compound	symmetry	system	functional	remark	result	experiment
ordered In₀.₇₅Ga₀.₂₅Te	#156	-	PBEsol+D3	-	elastic stiffness constant C44 10.03 GPa; Poisson's ratio from the Hill-averaged bulk and shear moduli 0.260	-
Sr3Mn2O8	R-3m	-	PET-OMat-S (machine-learned potential)	-	elastic stiffness constant C44 28.75 GPa; Poisson's ratio from the Hill-averaged bulk and shear moduli 0.319; v_L (polycrystal) 5.195 km/s; S-wave velocity of the polycrystalline material 2.678 km/s; Debye temperature from elastic constants 368.3 K	-
HgSiNAs	#156	-	MACE-MPA-0 (machine-learned potential)	-	elastic stiffness constant C44 4.75 GPa; Poisson's ratio from the Hill-averaged bulk and shear moduli 0.406; v_L (polycrystal) 3.998 km/s; S-wave velocity of the polycrystalline material 1.588 km/s; Debye temperature from elastic constants 199.8 K	-
InAl₂As₃	#156	-	PET-OMAD-S (machine-learned potential)	-	elastic stiffness constant C44 26.16 GPa; Poisson's ratio from the Hill-averaged bulk and shear moduli 0.290; Vickers hardness (empirical model) 4.596 GPa; v_L (polycrystal) 4.817 km/s; S-wave velocity of the polycrystalline material 2.621 km/s; Debye temperature from elastic constants 299.4 K	-
Zn₂AsBr	#156	-	PET-MAD-S 1.6 (machine-learned potential)	-	elastic stiffness constant C44 6.96 GPa; Poisson's ratio from the Hill-averaged bulk and shear moduli 0.291	-
Li₃In	#225	-	LDA	-	elastic stiffness constant C44 34.85 GPa; Poisson's ratio from the Hill-averaged bulk and shear moduli 0.238; v_L (polycrystal) 4.211 km/s; S-wave velocity of the polycrystalline material 2.470 km/s; Debye temperature from elastic constants 318.1 K	-
CdAl₂SnO₆	#164	-	LDA	-	elastic stiffness constant C44 74.56 GPa; Poisson's ratio from the Hill-averaged bulk and shear moduli 0.338	-
B2 YZn	Pm-3m	-	LDA	-	elastic stiffness constant C44 49.14 GPa; Poisson's ratio from the Hill-averaged bulk and shear moduli 0.311; v_L (polycrystal) 4.145 km/s; S-wave velocity of the polycrystalline material 2.170 km/s; Debye temperature from elastic constants 263.6 K	C44 47.3 GPa (single crystal, single-crystal measurement), Debye temperature 306.8 K (single crystal, from elastic constants, single-crystal elastic constants)
LiInCo₄Se₈	#216	-	r²SCAN	-	elastic stiffness constant C44 48.22 GPa; Poisson's ratio from the Hill-averaged bulk and shear moduli 0.297; v_L (polycrystal) 4.601 km/s; S-wave velocity of the polycrystalline material 2.475 km/s; Debye temperature from elastic constants 305.4 K	-
Ni₂ZnTi	#225	-	PBEsol	-	elastic stiffness constant C44 104.2 GPa; Poisson's ratio from the Hill-averaged bulk and shear moduli 0.359	-
InGaAlSb₃	#156	-	PET-OMat-S (machine-learned potential)	-	elastic stiffness constant C44 20.21 GPa; Poisson's ratio from the Hill-averaged bulk and shear moduli 0.277; Vickers hardness (empirical model) 3.349 GPa; v_L (polycrystal) 3.811 km/s; S-wave velocity of the polycrystalline material 2.117 km/s; Debye temperature from elastic constants 220.5 K	-
WZ indium arsenide	-	-	PBE+D3(BJ)	doubtful	elastic stiffness constant C44 19.30 GPa; Poisson's ratio from the Hill-averaged bulk and shear moduli 0.317; Vickers hardness (empirical model) 3.383 GPa; v_L (polycrystal) 3.893 km/s; S-wave velocity of the polycrystalline material 2.016 km/s; Debye temperature from elastic constants 219.7 K	InAs (F-43m): Poisson's ratio 0.3, microindentation hardness 380 kgf/mm², longitudinal speed of sound 4.28 km/s, transverse speed of sound 2.35 km/s, Debye temperature 249 K (bulk value)
rock-salt zirconium nitride	#225	-	revPBE	-	elastic stiffness constant C44 119.1 GPa; Poisson's ratio from the Hill-averaged bulk and shear moduli 0.246; v_L (polycrystal) 7.843 km/s; S-wave velocity of the polycrystalline material 4.550 km/s; Debye temperature from elastic constants 651.7 K	C44 138 GPa (rock salt), Poisson's ratio 0.25, Debye temperature 515 K (calorimetric)
YGaSn	#189	-	PET-OMAD-S (machine-learned potential)	-	elastic stiffness constant C44 32.06 GPa	-
VGe₂Sb	#160	-	PET-OMAD-S (machine-learned potential)	-	elastic stiffness constant C44 30.11 GPa	-
In₅P₂As₂Sb	#160	-	MACE-MPA-0+D3(BJ) (machine-learned potential)	-	elastic stiffness constant C44 16.74 GPa	-
Rh₂Bi	#225	-	PBEsol	-	elastic stiffness constant C44 38.77 GPa; Poisson's ratio from the Hill-averaged bulk and shear moduli 0.387; v_L (polycrystal) 4.143 km/s; S-wave velocity of the polycrystalline material 1.778 km/s; Debye temperature from elastic constants 223.6 K	-
CdB₂HfO₆	#148	-	MACE-MPA-0 (machine-learned potential)	-	elastic stiffness constant C44 45.06 GPa	-
Ru₂PtCuAl	#107	-	SevenNet-l3i5 (machine-learned potential)	-	elastic stiffness constant C44 105.6 GPa	-
rock-salt zirconium carbide	-	-	revPBE	-	elastic stiffness constant C44 154.8 GPa; Poisson's ratio from the Hill-averaged bulk and shear moduli 0.200; v_L (polycrystal) 8.180 km/s; S-wave velocity of the polycrystalline material 5.011 km/s; Debye temperature from elastic constants 696.6 K	C44 159.3 GPa (single crystal, 298 K, carbon-deficient, ZrC0.89 to ZrC0.94), Poisson's ratio 0.2 (face-centred cubic), longitudinal speed of sound 8.24 km/s (298 K), Debye temperature 700 K (from elastic constants, per gram-atom basis, average or preferred value)
ordered AlP₀.₆As₀.₄	#119	-	PET-OMAD-S (machine-learned potential)	-	elastic stiffness constant C44 52.10 GPa; Poisson's ratio from the Hill-averaged bulk and shear moduli 0.279; Vickers hardness (empirical model) 6.019 GPa; v_L (polycrystal) 6.658 km/s; S-wave velocity of the polycrystalline material 3.688 km/s; Debye temperature from elastic constants 440.6 K	-
Mg₂Cu₃O₅	#160	-	SevenNet-0 (machine-learned potential)	-	elastic stiffness constant C44 16.88 GPa; Poisson's ratio from the Hill-averaged bulk and shear moduli 0.409; v_L (polycrystal) 5.698 km/s; S-wave velocity of the polycrystalline material 2.240 km/s; Debye temperature from elastic constants 331.1 K	-
TiTaNb₄N₆	#156	-	PET-OMat-S (machine-learned potential)	-	elastic stiffness constant C44 157.0 GPa	-
Pd₃Au₃Sn₂	#187	-	MACE-MPA-0 (machine-learned potential)	-	elastic stiffness constant C44 14.99 GPa	-
Zn4GeSiO8	I-4	-	MACE-MPA-0 (machine-learned potential)	-	elastic stiffness constant C44 60.48 GPa; Poisson's ratio from the Hill-averaged bulk and shear moduli 0.350; v_L (polycrystal) 6.109 km/s; S-wave velocity of the polycrystalline material 2.937 km/s; Debye temperature from elastic constants 426.4 K	-
PdGa2	I4/mcm	-	PET-MAD-S 1.6 (machine-learned potential)	-	elastic stiffness constant C44 34.02 GPa; Poisson's ratio from the Hill-averaged bulk and shear moduli 0.387; v_L (polycrystal) 4.029 km/s; S-wave velocity of the polycrystalline material 1.732 km/s; Debye temperature from elastic constants 230.5 K	-
Ni2Co5Pt3	P3m1	-	EAM (force field)	-	elastic stiffness constant C44 59.70 GPa; Poisson's ratio from the Hill-averaged bulk and shear moduli 0.360; v_L (polycrystal) 4.477 km/s; S-wave velocity of the polycrystalline material 2.093 km/s; Debye temperature from elastic constants 302.6 K	-
MoSn₂	#180	at the lattice parameters of MoPb₂	LDA	-	elastic stiffness constant C44 55.78 GPa; Poisson's ratio from the Hill-averaged bulk and shear moduli 0.235; v_L (polycrystal) 4.015 km/s; S-wave velocity of the polycrystalline material 2.362 km/s; Debye temperature from elastic constants 282.4 K	-
Ga₃P₂As	#156	at the lattice parameters of In₃P₂As	PET-OMAD-S (machine-learned potential)	-	elastic stiffness constant C44 30.31 GPa; Poisson's ratio from the Hill-averaged bulk and shear moduli 0.019; v_L (polycrystal) 4.240 km/s; S-wave velocity of the polycrystalline material 2.969 km/s; Debye temperature from elastic constants 322.6 K	-
Pd3Hg	Pm-3m	-	revPBE	-	elastic stiffness constant C44 59.89 GPa; Poisson's ratio from the Hill-averaged bulk and shear moduli 0.380; v_L (polycrystal) 3.751 km/s; S-wave velocity of the polycrystalline material 1.651 km/s; Debye temperature from elastic constants 215.7 K	-
Bi₃Te₂Se	#164	-	PET-OMat-S+D3(BJ) (machine-learned potential)	-	elastic stiffness constant C44 28.40 GPa	-
Ga7As6Sb	R3m	-	PET-OMAD-S (machine-learned potential)	-	elastic stiffness constant C44 31.58 GPa	-